Calculated properties

## CdRe3N6 (space group R3)
GGA-PBE results
theoretical density: 9.40 g/cm^3
energy above the lowest-energy combination of other phases: 238 meV per atom
E_coh: 5.37 eV/atom
N(E_F): 0.16 per eV per atom

## CaPdAl2 (space group Cmcm)
r²SCAN results
formation enthalpy: -0.70 eV/atom

## Ge2PoO6 (space group C2/c), spin-unpolarized
r²SCAN+rVV10 results
theoretical density: 7.43 g/cm^3
E_coh: 4.69 eV/atom

## BaLa2Be3Si3 (space group P-6m2)
r²SCAN+rVV10 results
largest site-resolved magnetic moment: 0.06 μB
net magnetization: 0.02 T
magnitude of the spin polarization at the Fermi level: 18 %
energy gain of the FM state over the most stable alternative spin configuration: 6 meV per magnetic atom

## LaMgCu2 (space group P63/mmc)
GGA-PBE results
shear modulus G: 20 GPa
Young modulus: 54 GPa

## SrMoO4 (space group F-43m)
r²SCAN results
formation enthalpy: -2.56 eV/atom
expt.: SrMoO4 (I41/a): formation enthalpy = -1549 kJ/mol (298 K, Kubaschewski's thermochemical tables)

## RbFePdF6 (space group I-4)
r²SCAN+U results
atomic volume: 17.3 Å³ per atom

## VReCl6 (space group P-31c)
r²SCAN+U+rVV10 results
largest site-resolved magnetic moment: 2.36 μB
net magnetization: 0.00 T
energy gain of the FM state over the most stable alternative spin configuration: -68 meV per magnetic atom

## GdCu3 (space group Cmcm)
GGA-PBE results
magnetization M: 0.00 μB per atom

## NbSiS2Br6 (space group P-1), gap: HSE06
the Bethe-Salpeter equation (on r²SCAN's bands) results
lowest singlet exciton binding energy from the Bethe–Salpeter equation: 0.984 eV
splitting between the lowest singlet and the lowest bright exciton: 980 meV
total oscillator strength f_tot of the first bright exciton: 0.10 per nm³
first bright exciton's oscillator strength in its most strongly absorbed polarisation: 0.3 per nm³
exciton singlet–triplet splitting: 213.9 meV

## Na3BiO4 (space group C2/m)
r²SCAN results
shear modulus G: 48.1 GPa

## LaUSe2 (space group R-3m)
GGA-PBE results
atomic volume: 26.1 Å³ per atom

## Cs2PbZnF6 (space group Fm-3m)
PBE0 results
formation enthalpy: -2.62 eV/atom

## BaIr2As2 (space group I4/mmm)
r²SCAN results
formation enthalpy: -0.75 eV/atom

## Zn2Sc2(CN2)5 (space group C2/m)
r²SCAN+D4 results
formation enthalpy: -0.54 eV/atom

## LaRh3Si2 (space group P6/mmm)
r²SCAN results
atomic volume: 16.6 Å³ per atom

## LiBa4CuO4(CO3)2 (space group I-42m)
r²SCAN results
formation enthalpy: -2.32 eV/atom

## Ca3As4 (space group Fdd2)
r²SCAN results
magnetization M: 0.00 μB per atom

## ScGeTe (space group P4/nmm), spin-unpolarized
r²SCAN results
theoretical density: 6.09 g/cm^3
E_coh: 4.25 eV/atom
N(E_F): 0.47 per eV per atom

## LaPtBr (space group P4/nmm)
r²SCAN+rVV10 results
calculated bandgap: 0.00 eV

## ThMnNi4 (space group P-6m2)
r²SCAN results
formation enthalpy: -0.31 eV/atom

## Ra3AsI3 (space group Pmmm)
r²SCAN results
formation enthalpy: -1.77 eV/atom

## U4O9 (space group Pm-3m)
r²SCAN+U results
calculated bandgap: 1.15 eV

## NH4PI4 (space group P-1)
r²SCAN+D4 results
atomic volume: 26.5 Å³ per atom